Cu2CoGaSe4 (space group Fmm2, #42) (magnetic moments in a 120° spiral) was studied in DFT-PBEsol, where its theoretical E_gap equals 0.0 eV.
Within hybrid DFT (HSE06), CsIBr (space group Cm) is found to have a theoretical E_gap of 2.1 eV.
Within TPSS, Pt6AgAu (space group P4/mmm, #123) ((001) biaxial strain, ε = +3%) is found to have a theoretical E_gap of 0.0 eV.
Within rev-vdW-DF2, In7P4Sb3 (space group R3m, #160) is found to have a theoretical E_gap of 0.0 eV.
Within B3LYP, H3Se2 (space group P1, #1) is found to have a theoretical E_gap of 4.2 eV.
Within PBE0, carbon dioxide (CO2) (space group P42/mnm, #136) (at a pressure of 4 GPa) is found to have a theoretical E_gap of 9.7 eV.
Ag3NbS3Te (space group R3m, #160) was studied in HSE12s, where its theoretical E_gap equals 2.3 eV.
Within SCAN+rVV10, K2PbHfSe4 (space group P2/m) is found to have a theoretical E_gap of 0.7 eV.
Zr4AsSe5 (space group C2/m) was studied in DFT-PBEsol, where its theoretical E_gap equals 0.0 eV.
Within hybrid DFT (HSE06), Ag2HgGeSe4 (space group Pmn21, #31) is found to have a theoretical E_gap of 0.6 eV.
GaIn3P3As (space group Pm, #6) was studied in hybrid DFT (HSE06), where its theoretical E_gap equals 1.1 eV.
In2BiSe (space group R-3m, #166) was studied in DFT-PBEsol, where its theoretical E_gap equals 0.0 eV.
Within hybrid DFT (HSE06), VTi2Si3C6 (space group P3m1, #156) (uniaxial strain ε = -2% along [11-20]) is found to have a theoretical E_gap of 0.0 eV.
Within DFT (LDA), Zr2TiSe3Te3 (space group P3m1, #156) (at a pressure of 4.5 GPa) is found to have a theoretical E_gap of 0.0 eV.
FeNi2Ge (space group Fm-3m, #225) was studied in DFT (r2SCAN), where its theoretical E_gap equals 0.0 eV.
Within DFT-PBEsol, RhCo2Ni2Al5 (space group P4/mmm, #123) is found to have a theoretical E_gap of 0.0 eV.
Within BLYP, Mn4Ir3PtSn4 (space group P-43m, #215) (spin arrangement: tetrahedral) is found to have a theoretical E_gap of 0.0 eV.
Within rSCAN, CoPdSn2 (space group P-3m1) is found to have a theoretical E_gap of 0.0 eV.
Li2BaNb2O7 (space group I4/mmm, #139) was studied in DFT (r2SCAN), where its theoretical E_gap equals 2.1 eV.
Within DFT-PBEsol, Cu2HgGeTe4 (space group Aem2, #39) is found to have a theoretical E_gap of 0.0 eV.
C28H16S2 (space group P21/c) was studied in rVV10, where its theoretical E_gap equals 1.8 eV.
C14H12N2S4 (space group P-1, #2) (at a pressure of 2 GPa) was studied in GW (G0W0@HSE06), where its theoretical E_gap equals 2.6 eV.
Ca2NiN2 (space group C2/m, #12) (uniaxial strain ε = +1% along [010]) was studied in DFT (LDA), where its theoretical E_gap equals 0.0 eV.
ScBi3Sb2Te9 (space group P3m1) was studied in HSE06+D3, where its theoretical E_gap equals 0.7 eV.
When MoSe2 (P-6m2) is measured, the optical gap is 1.57 eV (film, 1 layer, 300 K, micro-photoluminescence). molybdenum diselenide (MoSe2) (space group P-6m2, #187) (at a pressure of 1 GPa) was studied in revTPSS, where its theoretical E_gap equals 1.2 eV.
Within DFT-PBEsol, Ag3Ni (space group P4/mmm) is found to have a theoretical E_gap of 0.0 eV.
H4PbNCl3 (space group R3, #146) was studied in hybrid DFT (HSE06), where its theoretical E_gap equals 3.4 eV.
Within rVV10, carbon diselenide (CSe2) (space group Pa-3, #205) (at a pressure of 3 GPa) is found to have a theoretical E_gap of 1.7 eV.
NbMoSiC3 (space group P3m1, #156) (P3m1 ordered phase, 21% dissimilar pairs) was studied in DFT (r2SCAN), where its theoretical E_gap equals 0.0 eV.
Within DFT-PBEsol, B19 TiAu (space group Pmma, #51) is found to have a theoretical E_gap of 0.0 eV.
BaCF (space group C2/m, #12) (+1.5% shear deformation between [100] and [010]) was studied in hybrid DFT (HSE06), where its theoretical E_gap equals 4.6 eV.
Within HLE17, HfNiSi3 (space group P2/m) (+1.6% biaxial strain in the (100) plane) is found to have a theoretical E_gap of 0.0 eV.